1. ZrSi2C3 (space group Imm2, no. 44): DFT (PBEsol) (remark: doubtful: the gap is so narrow that the bands may be inverted) electron band mass 0.32 mₑ
2. VPtAl2 (space group P4/mmm): DFT (PBEsol) lowest q = 0 optical phonon frequency ν_opt (minus sign if imaginary) 124.2 1/cm, phonon-limited basal-plane resistivity at 300 K 15.53 micro-ohm cm, c-axis electron-phonon resistivity at 300 K 16.93 micro-ohm cm, EPC constant λ 0.244, 300 K electron mean free path 7.816 nm
3. zirconium indium selenide (ZrInSe) (space group P4/nmm, no. 129): SCAN density of states within about 0.2 eV of the Fermi energy 0.460 states/eV per atom
4. intermetallic Ta3Cu (space group Pm-3n, no. 223): PBEsol+DMFT maximum PM-phase persistent d-shell moment 0.010 μ_B, maximum instantaneous local moment of a d shell 0.506 μ_B, quasiparticle mass renormalization 1.002
5. intermetallic Zr2Ru3Sn (space group P-3m1, no. 164): PET-OMat-S (machine-learned potential) (remark: without LO-TO splitting) maximum zone-center phonon frequency (no LO-TO splitting) 211 1/cm
6. molybdenum diarsenide (space group C2/m, no. 12), uniaxial strain ∥ [001]: +4.5%: r2SCAN meta-GGA a 9.098 Å, b-axis length 3.290 Å, c lattice constant 8.086 Å, mass density 7.845 g/cm^3, average distance from each atom to its closest neighbor 2.537 Å, shortest center-to-vertex distance in the Mo coordination polyhedron 2.584 Å; vs experimental value: MoAs2 (monoclinic OsGe2-type, C2/m): a = 9.062, b = 3.296, c = 7.715 Å (C12/m1 setting, powder XRD, on the paper's own axes)
7. B8 magnesia: PET-MAD-S 1.6 (machine-learned potential) average κ_L at 300 K 34.02 W/(m K), lattice thermal conductivity κ_⊥ (normal to c) at 300 K 29.26 W/(m K), lattice contribution to the c-axis thermal conductivity at 300 K 43.56 W/(m K), isotopically pure lattice thermal conductivity κ_pure at 300 K, averaged over x, y and z 36.86 W/(m K); vs experimental value: MgO (Fm-3m): thermal conductivity = 40 W/(m K) (ceramic, 293 K, dense), thermal conductivity = 36 W/(m K) (filler material)
8. TlPN2 (space group Fd-3m, no. 227), keeping the CsPN2 lattice: DFT (PBEsol) calculated direct gap E_g,dir 0.926 eV
9. barium tin fluoride (BaSn2F6) (space group Immm, no. 71): r²SCAN+rVV10 electron band mass 0.79 mₑ
10. Hg2Zn3Se4Te (space group R3m): PET-MAD-S 1.6 (machine-learned potential) C44 18.63 GPa, polycrystalline Poisson's ratio ν (Hill average) 0.321, longitudinal wave speed c_L in a polycrystal 3.476 km/s, transverse elastic wave velocity in the polycrystal 1.784 km/s, Debye temperature from elastic wave velocities 199.7 K
11. tin platinum oxide (SnPtO4) (space group Fdd2, no. 43): r2SCAN meta-GGA E_form -1.25 eV/atom
12. potassium silver zirconium fluoride (KAgZrF6) (space group P312, no. 149): PET-MAD-S 1.6 (machine-learned potential) C44 12.39 GPa, polycrystalline Poisson's ratio ν (Hill average) 0.347, longitudinal wave speed c_L in a polycrystal 3.093 km/s, transverse elastic wave velocity in the polycrystal 1.496 km/s, Debye temperature from elastic wave velocities 189.5 K
13. thorium osmium hydride (ThOsH6) (space group R-3m, no. 166): DFT (PBEsol) lowest q = 0 optical phonon frequency ν_opt (minus sign if imaginary) 70.98 1/cm, mean electronic dielectric constant ε_∞ 9.783, zero-frequency electronic refractive index (directional average) 3.128, refractive index difference n_e − n_o 0.038
14. calcium magnesium telluride (CaMgTe2) (space group R-3m, no. 166): HSE06 hybrid DFT volume 29.1 A^3/atom
15. indium monosulfide (space group Pnnm, no. 58), (001)-plane biaxial strain: +1.6%: DFT (PBEsol) (remark: doubtful: it relaxed to a cell whose proportions differ from the given one's by over 8%) calculated direct gap E_g,dir 1.470 eV; vs experimental value: unstrained InS (orthorhombic, Pnnm): smallest direct gap = 2.58 eV (single crystal, 10 K, optical absorption)
16. ordered Sr0.5Ca0.5MoO4 (space group I-4, no. 82): PET-OMAD-S (machine-learned potential) Voigt–Reuss–Hill shear modulus 33.63 GPa, VRH Young's modulus 87.71 GPa, largest normal-mode wavenumber at the simulation cell's Brillouin-zone center 871.8 1/cm, polycrystalline Poisson's ratio ν (Hill average) 0.304, longitudinal wave speed c_L in a polycrystal 5.112 km/s, transverse elastic wave velocity in the polycrystal 2.713 km/s
17. silver antimonate (space group C2/m, no. 12): r2SCAN meta-GGA bulk modulus B_0 101 GPa
18. yttrium niobate (space group P2/c, no. 13), uniaxial strain ∥ [100]: -1.2%: HSE06 hybrid DFT calculated E_g 5.07 eV; vs experimental value: unstrained YNbO4 (monoclinic fergusonite, C2/c): band gap = 4.56 eV (powder, 300 K, diffuse reflectance)
19. TaTi3CN3 (space group P-6m2, no. 187): DFT (PBEsol) lowest q = 0 optical phonon frequency ν_opt (minus sign if imaginary) 130.6 1/cm
20. AgCuGa2Te2S2 (space group C2, no. 5): N12 (remark: doubtful: the gap is so narrow that the bands may be inverted) electron band mass 0.07 mₑ
21. InAl3As3N (space group Pm, no. 6): r2SCAN meta-GGA average nearest-neighbor distance at the 4-coordinate N site 2.062 Å
22. ordered CaZn0.5Cd1.5GaAl (space group C2, no. 5): r2SCAN meta-GGA (remark: without LO-TO splitting) maximum zone-center phonon frequency (no LO-TO splitting) 264 1/cm
23. ordered In0.25Al0.75P0.75Sb0.25 (space group P3m1, no. 156), keeping the InGa3P3Sb lattice: evGW@r²SCAN calculated E_g 1.50 eV
24. GeO2 (space group Ima2): DFT (PBEsol) ε_s 4.5; vs experimental value: GeO2 (P42/mnm): static permittivity = 14.5 (single crystal, in the basal plane, infrared reflectance)